LDA predicts that C4Ge2Pb3Ta3 (P3m1) (remark: doubtful: it includes the strain energy of another functional's geometry) has a ΔHf of 0.75 eV atom⁻¹.
PBE gives GaB2P3 (Cmc21) (+2.4% biaxial strain in the (100) plane, other dimensions held) an average nearest-neighbour interatomic distance of 2.066 Å, a d_min(B–first shell) of 2.008 Å and a maximum distance from B to its first-shell neighbors of 2.167 Å.
Experimentally, unstrained PdSe2 (Pbca) has a volume of 21.20 Å³/atom (diffraction). PBEsol predicts that pyrite-type PdSe2 (+0.75% biaxial strain in the (110) plane) has an atomic volume of 20.0 Å3/atom.
PBE gives SnZrReSe6 (P3m1) a net magnetization of 0.11 μ_B/atom.
LAK gives AgPb2 (P6/mmm) a DOS within ~0.2 eV of EF of 0.481 states/eV per atom and an average Fermi velocity of 8.883 10⁵ m/s.
In the lab, K2Se (Fm-3m) shows a density of 2.29 g/cm³ and a = 7.692 Å (antifluorite). PBE predicts that antifluorite K2Se has a crystallographic density Dx of 2.270 g/cm³, an average nearest-neighbour interatomic distance of 3.342 Å, a unit-cell parameter a of 7.718 Å and an average Se-site bond length (8 nearest neighbors) of 3.342 Å.
In experiments on LaMnO3 (perovskite, Pnma), the ordered moment is 3.9 μB (for Mn). PBE+U predicts that LaMnO3 (R-3c) (spins ferromagnetic) has a highest spin moment of any atom of 3.872 μB.
Experimentally, Ti (P63/mmc) has a bulk modulus of 107.7 GPa (293 K). revTPSS gives Ti (Fm-3m) a bulk modulus B0 of 117 GPa.